r²SCAN+rVV10 run on CH2BPS in P3m1 finished: density = 2.04 g/cm³, cohesive energy = 4.34 eV/atom
r2SCAN run on IrPt5Ge3 in I-4m2 finished: volume = 16.3 Å³ per atom
r2SCAN run on Re4Ti5 in P-3m1 finished: density = 11.82 g/cm³, energy above competing phases = -4 meV/atom, cohesive energy = 6.39 eV/atom, states at Fermi level = 0.74 per eV per atom
r2SCAN run on L10 HgPd, (101) slab finished: work function = 4.66 eV
the study of a defect (r²SCAN+rVV10, against HSE06's band edges) run on NaSiB3 in R-3m, H_i finished: defect's formation energy in mid-gap, under the growth that favours it = 2.33 eV
r2SCAN run on MgPm31N31S in I4mm finished: density = 7.76 g/cm³, energy above competing phases = 23 meV/atom
HSE06 run on ordered In0.8Ga0.2As in I-4m2 finished: calculated least direct gap = 0.50 eV, calculated band gap with spin-orbit coupling = 0.38 eV; vs experimental value: In0.8Ga0.2As (alloy, zinc blende, F-43m): band gap 0.56 eV (film, 77 K, photoluminescence), band gap 0.52 eV (film, 300 K, photoluminescence)
r²SCAN+U run on V2Mg9O12 in C2/m finished: density = 3.85 g/cm³, energy above competing phases = 40 meV/atom
r2SCAN run on Ta3Ni5O12 in R-3 finished: formation energy = -2.07 eV per atom
r²SCAN+rVV10 run on Nb3W2Si3C in P63/mcm finished: shear modulus = 126 GPa, Young's modulus = 323 GPa
the study of adsorption in HSE06 (starting from r²SCAN's structures) run on Sc2AlTe in Cmcm, (010) surface finished: adsorption energy of O by HSE06 = 0.13 eV
HSE06 run on AlGaIn2As4 in Pc finished: calculated least direct gap = 1.20 eV, calculated band gap with spin-orbit coupling = 1.09 eV
r²SCAN+D4 run on LiB8N8 in P3m1 finished: density = 2.32 g/cm³, energy above competing phases = 103 meV/atom, states at Fermi level = 0.21 per eV per atom
r2SCAN run on Pt3Ni2 in P-1, (001) slab (remark: on (001), next to Pt) finished: barrier to splitting gaseous CH4 in r2SCAN = 1.09 eV, barrier to splitting adsorbed CH4 in r2SCAN = 1.17 eV, transition-state energy for splitting CH4 in r2SCAN = 1.09 eV, energy of CH4's fragments side by side in r2SCAN = 0.43 eV
PBEsol, at the ground state's structure run on CaAlBO4 in Pnma finished: estimated depth of Ce³⁺'s 5d level below the conduction band = 1.14 eV
r²SCAN+rVV10 run on TaS2Br2 in C2/m finished: volume = 24.2 Å³ per atom